[GFN1-xTB (tight binding)] Ga4P3Sb in P3m1: cell volume per atom = 24 A^3/atom
[HSE06] Pd3AuZn4 in P4/mmm, #123 (remark: doubtful: it includes the strain energy of another functional's geometry): formation energy from the elements = -0.6 eV/atom
[HSE03] Ti4AgAl5 in P4/mmm, #123: computed electronic band gap = 0.0 eV
[PET-OMAD-S (machine-learned potential)] MgZn3S3Se in P3m1, #156: formation energy from the elements = -0.9 eV/atom
[vdW-DF] SrLaCuIn in F-43m: average DOS within approximately ±0.2 eV of the Fermi level = 0.789 states/eV per atom, avg. Fermi velocity vF = 3.873 10⁵ m/s
[r²SCAN] Al2B4N3P3 in C222, #21: incompressibility = 188 GPa
[LDA] BiSbO4 in I41/a: average electron effective mass = 0.77 m0
[HSE06] ZnAl2GeN4 in Pm, on the lattice of ZnAl2SnN4: computed electronic band gap = 2.4 eV
[HSE06] AlB2P3 in P3m1, #156, uniaxial ε_[0001] = +1.5%, ε⊥ = 0: computed electronic band gap = 0.7 eV
[r²SCAN] In3Ga2Al2P7 in R3m, #160: cell volume per atom = 23 A^3/atom
[r²SCAN] PbGeO4 in I-4m2: cell volume per atom = 13 A^3/atom
[LDA] Cd2GeSiN4 in I-4, #82: harmonic average of the effective mass of holes over crystal directions = 1.008 m0
[MACE-MPA-0 (machine-learned potential)] NiAg5 in Cmmm, #65: lowest q = 0 optical phonon frequency ν_opt (minus sign if imaginary) = 86.49 cm⁻¹
[EAM (force field)] Co3Pt3Ni2 in Fmmm, #69: incompressibility = 208 GPa
[mBEEF] LiCaZnF6 in P312, on the lattice of LiSrZnF6 (remark: doubtful: a missing or small moment may come from starting with too little spin, or none): average DOS within approximately ±0.2 eV of the Fermi level = 1.115 states/eV per atom
[r²SCAN] lanthanum sulfide in C2/c, #15: cell volume per atom = 32 A^3/atom [expt.: La2S3 (Pnma): volume 25.78 Å³/atom (diffraction)]
[MACE-MPA-0 (machine-learned potential)] δ-AuSn in P63/mmc (remark: without LO-TO splitting): highest phonon wavenumber at q = 0 (without LO–TO splitting) = 143 cm⁻¹
[r²SCAN] BaLaCuS3 in Cmcm: formation energy from the elements = -2.0 eV/atom
[rSCAN] La2Al2Te in R-3m, #166: cell volume per atom = 29 A^3/atom
[r²SCAN] ordered GaAs0.8Sb0.2 in I-4m2, #119: formation energy from the elements = -0.4 eV/atom
[modified Tersoff (force field)] BC8 silicon, +0.5% equibiaxial strain in (111): cell volume per atom = 18 A^3/atom [expt.: unstrained Si (Ia-3): volume 18.26 Å³/atom (diffraction)]
[LDA] Rb2Ca2SbBi in P4mm, #99, uniaxial strain ∥ [100]: +3%: E(ε) − E(0) = 3.431 meV/atom, uniaxial tensile stress (negative in compression) = 0.990 GPa
[PBEsol+D3(BJ)] Mg2ZnCdS4 in I-4, #82 (remark: doubtful: it includes the strain energy of another functional's geometry): mixing energy relative to MgZnS2 and MgCdS2 in the I-42d structure = 2.431 meV/atom
[HSE06] ordered SnS0.6Se0.4 in R-3m, #166, keeping the Pb5S3Se2 lattice: computed electronic band gap = 0.0 eV [expt.: SnS0.6Se0.4 (alloy, Pnma): band gap 1.13 eV (nanostructure, diffuse reflectance)]
[HSE06] WRu3 in Pm-3m, #221: computed electronic band gap = 0.0 eV
[PBEsol] ScSbSe in P4/nmm, #129, uniaxial ε_[001] = +4.5%, ε⊥ = 0: average DOS within approximately ±0.2 eV of the Fermi level = 0.413 states/eV per atom, E(ε) − E(0) = 14.78 meV/atom, uniaxial tensile stress (negative in compression) = 4.143 GPa
[r²SCAN] Ca5B3O9F in Cm, #8, uniaxial strain ∥ [010]: +0.75%: longest F bond length in the first coordination shell = 2.460 Å, mean strain normal to the load axis = -0.196 %
[PET-MAD-S 1.6 (machine-learned potential)] KBiTe2 in R3m, #160: formation energy from the elements = -0.7 eV/atom
[PBEsol] CsLiTeCl6 in P312, #149: elastic constant C33 = 17.98 GPa, elastic constant C44 = 6.10 GPa, polycrystalline Poisson's ratio ν (Hill average) = 0.322, longitudinal sound velocity vl (polycrystalline) = 2.731 km/s, vt (polycrystal) = 1.401 km/s, θD from elastic constants = 146.4 K
[OFR2] Al4N3P in P3m1, #156: computed electronic band gap = 0.0 eV
[HSE06] thallium aluminum molybdate in P-3m1, #164: computed smallest valence-to-conduction band gap at the same k-point = 5.317 eV
[HSE06] KRb3Cl4F4 in Amm2, #38, shear strain of +1.8% between the [001] and [100] directions: lowest q = 0 optical phonon frequency ν_opt (minus sign if imaginary) = 48.12 cm⁻¹